Calculated properties

## Zn₄S₂SeTe (space group I4̄2m)
r2SCAN meta-GGA results
remark: without LO-TO splitting
highest zone-center phonon frequency: 293 cm⁻¹

## Co2Si (space group Fm-3m)
HSE06 hybrid DFT results
remark: doubtful: the result may have an error that comes from the set-up or the analysis; without LO-TO splitting
highest zone-center phonon frequency: 650 cm⁻¹

## In₄NAs₂Bi (space group I4̄)
HSE06 hybrid DFT results
remark: without LO-TO splitting
highest zone-center phonon frequency: 459 cm⁻¹

## ZrNiGe half-Heusler, +1.5% (001) biaxial strain
r2SCAN meta-GGA results
remark: without LO-TO splitting
highest zone-center phonon frequency: 245 cm⁻¹

## Nb₂Co (space group Fmmm)
GGA-PBEsol results
remark: without LO-TO splitting
highest zone-center phonon frequency: 219 cm⁻¹

## AgAlTe₂ (space group I4̄2d), ε_[110] = +0.8%, uniaxial
GGA-PBEsol results
remark: without LO-TO splitting
highest zone-center phonon frequency: 309 cm⁻¹

## Be3CdSeTe3 (space group R3m)
GFN1-xTB (tight binding) results
remark: without LO-TO splitting
highest zone-center phonon frequency: 619 cm⁻¹

## ZrMo2S8 (space group P-3m1)
r2SCAN+D3(BJ) results
remark: without LO-TO splitting
highest zone-center phonon frequency: 545 cm⁻¹

## HfAlC₂ (space group P4/mmm)
GGA-PBEsol results
remark: without LO-TO splitting
highest zone-center phonon frequency: 656 cm⁻¹

## CuNiZn₂ (space group P4/mmm)
HSE06 hybrid DFT results
remark: without LO-TO splitting
highest zone-center phonon frequency: 230 cm⁻¹

## Rb2NaIrO6 (space group Fm-3m)
GGA-PBEsol results
remark: without LO-TO splitting
highest zone-center phonon frequency: 774 cm⁻¹

## MgO (space group P4₂/mnm)
SOGGA results
remark: without LO-TO splitting
highest zone-center phonon frequency: 606 cm⁻¹
experimental value: MgO (rocksalt, Fm-3m): highest zone-centre phonon 396 cm⁻¹ (single crystal, 300 K, infrared spectroscopic ellipsometry)

## Fe₃PtMn₂ (space group Cmmm)
GGA-PBEsol results
remark: doubtful; without LO-TO splitting
highest zone-center phonon frequency: 270 cm⁻¹

## Zr3TiN (space group Pm-3m)
HSE06 hybrid DFT results
remark: without LO-TO splitting
highest zone-center phonon frequency: 523 cm⁻¹

## Hg2Mg4S3Se3 (space group P3m1)
GGA-PBEsol results
remark: without LO-TO splitting
highest zone-center phonon frequency: 375 cm⁻¹

## MgHg₃SeTe₃ (space group R3m)
SOGGA results
remark: without LO-TO splitting
highest zone-center phonon frequency: 258 cm⁻¹